First-principles data

Q: What does HSE06 give for monoclinic SnCs2I4Br2 (C2/m)?
A: The calculated band gap is 1.02 eV.
Measurements on SnCs2I4Br2 (alloy, Fm-3m) find a band gap of 1.4 eV (film, from diffuse reflectance spectra).

Q: What does HSE06 give for monoclinic Sn3Mn3Te2O16 (Cm)?
A: The calculated band gap is 1.44 eV.

Task: estimate the HSE06 result for Na4Pu3AsS8 (R-3m).
Answer: calculated band gap 2.09 eV

Q: What does r2SCAN give for rhombohedral Zr-Ti-Cu compound Zr2Ti3Cu2 (R3m)?
A: The calculated band gap is 0.00 eV.

Q: What does HSE06 give for orthorhombic Ag2CaTeSe4 (Imma)?
A: The calculated band gap is 0.00 eV.

Q: What does r2SCAN give for AgIn2SbO6 (R3)?
A: The calculated band gap is 0.43 eV.

Task: estimate the r2SCAN result for VMoNi14 (P4/mmm).
Answer: calculated band gap 0.00 eV

Task: estimate the HSE06 result for tetragonal magnesium zinc manganese oxide (Mg30ZnMnO32) (P4/mmm).
Answer: calculated band gap 4.20 eV

Task: estimate the HSE06 result for C16H19NO2S (P-1).
Answer: calculated band gap 4.34 eV

Q: What does HSE06 give for monoclinic LiCm2IrO6 (P21/c)?
A: The calculated band gap is 1.05 eV.

Task: estimate the r2SCAN result for La4Ni2Ag5 (P2/m).
Answer: calculated band gap 0.00 eV

Q: What does HSE06 give for Y6IrTe5 (C2/m)?
A: The calculated band gap is 0.00 eV.

Task: estimate the HSE06 result for monoclinic silver lead chloride (Ag3PbCl8) (Cm).
Answer: calculated band gap 0.00 eV

Q: What does r2SCAN give for cubic Y-Pt-Ag compound Y2PtAg (Fm-3m)?
A: The calculated band gap is 0.00 eV.

Q: What does r2SCAN give for monoclinic Ti-V-Mo compound TiVMo4 (C2/m)?
A: The calculated band gap is 0.00 eV.

Task: estimate the r2SCAN+rVV10 result for trigonal francium nickel telluride (FrNi2Te3) (P-3m1).
Answer: calculated band gap 0.32 eV